Computed values

Formula; Symmetry; Case; Theory; Remark; Result; expt.
CaScPO; #51; -; DFT (PBEsol); -; mean atomic volume 19.2 Å3/atom; -
ZnScSe2; R-3m; -; DFT (PBEsol); without LO-TO splitting; highest Γ-point phonon frequency 277 cm⁻¹; -
SrGe2Br6; C2/m; -; r2SCAN+rVV10; -; directionally averaged hole effective mass (harmonic mean) 1.163 m0; -
Cu2CrS4; P-42m; -2% biaxial strain in the (001) plane; r2SCAN+rVV10; -; computed electronic band gap 0.41 eV; -
MgSiO3 post-perovskite; Cmcm; -; DFT (r2SCAN); -; "a-axis lattice constant 2.684 angstrom; b lattice parameter 9.080 angstrom; cell length c 6.650 angstrom; crystal density 4.114 g/cc; ⟨d_NN⟩ 1.843 angstrom; shortest Mg–neighbor distance in the first coordination shell 2.026 angstrom"; MgSiO3 (enstatite, Pbca): density 3.194 g/cm³ (298 K, X-ray diffraction)
Ta3Mo4; #166; -; EAM (force field); -; K_0 228 GPa; -
TaMoAs2; #44; (100) biaxial strain, ε = -1%; SCAN+rVV10; -; mean atomic volume 16.2 Å3/atom; -
Sc4Pd3PtBi4; #215; -; PET-OMat-S (machine-learned potential); -; K_0 85 GPa; -
SnS; P3m1; +0.75% biaxial strain in the (0001) plane; hybrid DFT (HSE06); -; computed electronic band gap 0.65 eV; unstrained SnS (orthorhombic, Pnma): band gap 1.09 eV (300 K, direct)
Heusler MnCo2Sn; -; +3% biaxial strain parallel to (001), zero out-of-plane strain; DFT (PBEsol); -; magnetic moment 1.26 μB/atom; unstrained MnCo2Sn (Fm-3m): saturation moment per atom 1.27 μB
Cs5CuO2Te; #123; -; PET-OMat-S (machine-learned potential); -; K_0 17 GPa; -
delafossite ScCuO2; #166; -; SevenNet-l3i5 (machine-learned potential); -; mean atomic volume 13.0 Å3/atom; volume 12.75 Å³/atom (diffraction)
double perovskite NaLa2TaO6; -; -; optB88-vdW; -; computed electronic band gap 4.03 eV; -
MgLiCuSnS4; #82; -; LDA+U; doubtful: it includes the strain energy of another functional's geometry; enthalpy of mixing ΔH_mix from the I-42m end members MgCu2SnS4 and MgLi2SnS4 1.626 meV per atom; -
CsKS; #131; -; GAM; -; "C13 8.66 GPa; C33 28.58 GPa; C44 2.24 GPa; Hill-averaged Poisson ratio 0.360; longitudinal sound velocity v_l (polycrystalline) 2.825 km s⁻¹; v_t (polycrystal) 1.322 km s⁻¹"; -
HfRhPdSn; #216; -; DFT (PBEsol); -; "crystal density 12.40 g/cc; ⟨d_NN⟩ 2.803 angstrom; a-axis lattice constant 6.474 angstrom; mean distance between the palladium site and the 8 closest atoms 2.803 angstrom"; -